First-principles data

optB88-vdW predicts that the hafnium telluride HfTe2 (space group R-3m) (remark: without LO-TO splitting) has a highest phonon wavenumber at q = 0 (without LO–TO splitting) of 182 cm⁻¹.

HSE06 hybrid DFT predicts that CdIn2GeSb2As2 (space group Fmm2) has a V/N of 29.9 Å³ per atom.

HSE06 hybrid DFT gives ordered Zr0.5Ti0.5As (space group P-3m1) a ΔH_f of -0.96 eV per atom.

DFT (PBEsol) predicts that Zr4CN2O (space group P2/m) has a lowest zone-centre optic mode frequency (negative when imaginary) of 166.6 cm⁻¹, an EPC constant λ of 0.516 and a mean free path l_e of conduction electrons at room temperature of 6.608 nm.

HSE06 hybrid DFT gives NaInF2Cl2 (space group P4/mmm) a V/N of 23.2 Å³ per atom.

r2SCAN meta-GGA gives the Zr-Ru compound Zr2Ru (space group I4/mmm) a basal-plane resistivity scaling figure of merit (ρ_0λ) of 8.281 10⁻¹⁶ Ω m² and a (ρλ)_c of 20.43 10⁻¹⁶ Ω m².

MACE-MPA-0 (machine-learned potential) predicts that GePtO4 (space group Cmmm) has a bulk modulus K of 177 GPa.

PET-OMat-S (machine-learned potential) predicts that the Sc-Rh-Zn compound ScRhZn2 (space group I4/mmm) (remark: without LO-TO splitting) has a highest phonon wavenumber at q = 0 (without LO–TO splitting) of 267 cm⁻¹.

r2SCAN meta-GGA gives Ga3AlNAs3 (space group Pmm2) (on the lattice of Ga3AlNP3) (remark: without LO-TO splitting) a highest phonon wavenumber at q = 0 (without LO–TO splitting) of 491 cm⁻¹.

HISS gives FeZr2 (space group I4/mcm) a V/N of 18.6 Å³ per atom. Experimentally, FeZr2 (I4/mcm) has a volume of 19.01 Å³/atom (diffraction).

PBEsol+D3(BJ) gives the barium lanthanum copper oxide BaLaCuO4 (space group I4mm) a DOS within ~0.2 eV of E_F of 0.278 states/eV per atom.

r2SCAN meta-GGA predicts that SiO2 (space group P6322) (under uniaxial strain of +2.4% in the [0001] direction) has a V/N of 15.8 Å³ per atom. Experiment gives unstrained SiO2 (P3221) a volume of 13.03 Å³/atom (diffraction).